Cs5AuAs2 [R-3m] was studied in MACE-MPA-0 (machine-learned potential) (remark: without LO-TO splitting), where its top zone-centre optical mode equals 184 cm⁻¹. Within GGA-PBEsol, KBiRu₂O₆ [P4/mmm] (remark: without LO-TO splitting) is found to have a top zone-centre optical mode of 838 cm⁻¹. CClN [Pmmn] was studied in PBEsol+D3(BJ) (remark: without LO-TO splitting), where its top zone-centre optical mode equals 2214 cm⁻¹. Measurements on it find a highest zone-centre phonon of 2210 cm⁻¹ (polycrystal, 78 K, Raman). Within SevenNet-0 (machine-learned potential), Fe₅Pb₂Ge [I4/mmm] (remark: without LO-TO splitting) is found to have a top zone-centre optical mode of 194 cm⁻¹.